DFT results

According to r²SCAN, orthorhombic ScPd2CuAu6 [#65] has an incompressibility of 150 GPa. According to r²SCAN, trigonal LaPtAsO6 [#149] has an incompressibility of 164 GPa. According to r2SCAN+rVV10, monoclinic NaBO2 [#14] has an incompressibility of 68 GPa. According to r²SCAN, Re4CoOs2Ir [Amm2] has an incompressibility of 393 GPa. At the r2SCAN+rVV10 level, melanothallite (Cu2OCl2) shows an incompressibility of 46 GPa. At the r²SCAN level, LuPO4 [I41/a] shows an incompressibility of 183 GPa. In the lab, LuPO4 (I41/amd) shows a bulk modulus of 169.3 GPa (Hill average of elastic constants measured by Brillouin scattering). At the r²SCAN level, VReNi3Si [R3m] shows an incompressibility of 271 GPa. According to r²SCAN, orthorhombic WMoNi2Si2 [#36] has an incompressibility of 279 GPa. At the GGA-PBE level, tetragonal LuBi2O4I [#123] shows an incompressibility of 66 GPa. According to r²SCAN, monoclinic AgZnVO4 [#7] has an incompressibility of 47 GPa. According to r2SCAN+rVV10, orthorhombic BaSm2O4 [#62] has an incompressibility of 114 GPa. At the GGA-PBE level, orthorhombic YB3 [#55] shows an incompressibility of 151 GPa. According to r²SCAN, Li3TaO4 [P2/c] (no spin) has an incompressibility of 101 GPa. At the r2SCAN+rVV10 level, NaTlPbO2 [C2/m] shows an incompressibility of 36 GPa. At the r²SCAN level, orthorhombic ReFeB [#62] (spin polarisation off) shows an incompressibility of 379 GPa. According to r²SCAN, orthorhombic LaTh2PS4 [#26] has an incompressibility of 80 GPa.